Simulation summary

Within r²SCAN+rVV10, ZrW₂O₈ [P2₁/m] is found to have a volume of 12 Å³/atom. Experimentally, ZrW2O8 (P213) has a volume of 17.44 Å³/atom (diffraction).

CoTi3TaO10 [C2/m] was studied in r²SCAN, where its formation energy equals -2.9 eV/atom.

Ni₄GaGe₃ [Pm] was studied in GGA-PBEsol, where its density equals 8.30 g/cm³, its energy above competing phases equals 17 meV/atom and its states at Fermi level equals 0.27 per eV per atom.

Within r²SCAN, Ti₃Ta₄Ni₁₉Te₂(001) [P4̄m2] (no spin) is found to have a work function of 4.5 eV.

Within r²SCAN, LaZn₃As₃ [P6₃/mmc] is found to have a volume of 23 Å³/atom. Experimentally, LaZn3As3 (Pnma) has a volume of 21.41 Å³/atom (296 K, diffraction).

Within r²SCAN, HoNi4Au [F-43m] is found to have a density of 12.10 g/cm³, an energy above competing phases of 16 meV/atom and a states at Fermi level of 0.83 per eV per atom.

Within HSE06, Cu₂SiSe₃ [Imm2] is found to have a theoretical least direct gap of 0.65 eV, a theoretical band gap with spin-orbit coupling of 0.62 eV, a density of 5.16 g/cm³ and an energy above competing phases of 13 meV/atom. When Cu2SiSe3 (β, monoclinic, Cc) is measured, the density is 5.237 g/cm³ (X-ray density).

VW₂B₄ [Immm] was studied in r²SCAN, where its formation energy equals -0.5 eV/atom.

Ba₃V₂O₈ [R3̄m] was studied in derived from the study of a defect (r²SCAN, against HSE06's band edges), and from the study of self-trapping (r²SCAN, with the carrier's self-interaction removed), where its cost of replacing a hole by a proton equals -1.61 eV.

Within r²SCAN, Mn₈CoNiPt₆ [Fmm2] is found to have a lead of the lowest order, collinear or not, over parallel spins of 45 meV per magnetic atom.

Within HSE06 with spin-orbit coupling where it matters, over all directions, LaZr₃N₅ [Cmcm] (carriers: electrons) is found to have a mean electron effective mass of 0.47 m_e.

Te-site As (AsTe) in HgBe₇Te₈ [P4̄2m] was studied in the study of a defect (r²SCAN, against HSE06's band edges), where its defect's formation energy in mid-gap, under the growth that favours it equals 0.09 eV.

Within r²SCAN, NaLaBiSb₃O₁₁ [P23] is found to have a volume of 13 Å³/atom.

Ni₅Ir₂Al₅Si₃ [R3m] was studied in r²SCAN, where its bulk modulus equals 194 GPa.

Within r²SCAN+rVV10, Hf₂TaSe₆ [P3̄1m] is found to have a density of 7.79 g/cm³, an energy above competing phases of 44 meV/atom, a cohesive energy of 5.51 eV/atom and a states at Fermi level of 0.38 per eV per atom.

Ba3PbBi4O12 [P1] was studied in r²SCAN, where its formation energy equals -1.8 eV/atom.

Within r²SCAN+rVV10, Ba₂Pt₃ [Cmce] is found to have a density of 11.54 g/cm³, an energy above competing phases of -19 meV/atom, a cohesive energy of 5.44 eV/atom and a states at Fermi level of 0.26 per eV per atom.

Within r²SCAN, W₂Ni₃Si [R3̄m] is found to have a volume of 12 Å³/atom.

Ni8CuZn2Si12P [F-43m] was studied in GGA-PBEsol, where its formation energy equals -0.4 eV/atom.

Within HSE06, BaSb2Te4 [C2/m] is found to have a theoretical band gap of 1.1 eV.

Within LDA, Zr₅ZnGe₃ [P6₃/mcm] is found to have a density of 7.63 g/cm³, an energy above competing phases of 24 meV/atom and a states at Fermi level of 0.63 per eV per atom.

Within HSE06, Ag₃AsO₄ [P4̄3n] is found to have a volume of 15 Å³/atom. Experiment gives it a volume of 14.31 Å³/atom (diffraction).

Within r²SCAN+rVV10, TlTe₂ [Pnnm] is found to have a volume of 38 Å³/atom.

The (001) surface of CaNdNiTaO6 [P21] was studied in band alignment (HSE06, as a correction to r²SCAN+U) (remark: from the mean of two faces 1.2 eV apart; about 1.3 eV less on a face of like energy; 4f levels left out), where its barrier for electrons from GaAs by HSE06 equals 3.06 eV.

Within r²SCAN, Ba₈SrMg₃Si₆O₂₄ [P31m] (no spin) is found to have a theoretical least direct gap of 5.69 eV.

Ge₃₁TcTe₃₂ [R3m] was studied in r²SCAN+rVV10, where its formation energy equals 0.0 eV/atom.

Within GGA-PBEsol, Ca₁₂Si₃O₁₆(OH)₄ [P4₂/n] is found to have a formation energy of -2.8 eV/atom.

Within r²SCAN, InZr₂S₃ [P6̄m2] is found to have a formation energy of -1.5 eV/atom.

(H₃O)PbFe₅(HSO₄)₆(SO₄)₆ [P1] was studied in r²SCAN+U+rVV10, where its volume equals 12 Å³/atom.

Sr₅V₃O₁₃ [P6₃/m] was studied in r²SCANh, where its volume equals 15 Å³/atom.

Ni₃InGa₃(0001) [P3̄m1] (no spin) was studied in r²SCAN, where its work function equals 4.3 eV.

Within r²SCAN, lenaite (AgFeS₂) is found to have a density of 4.55 g/cm³, an energy above competing phases of -30 meV/atom and a cohesive energy of 3.80 eV/atom. Measurements on AgFeS2 (I-42d) find a density of 4.53 g/cm³ (chalcopyrite).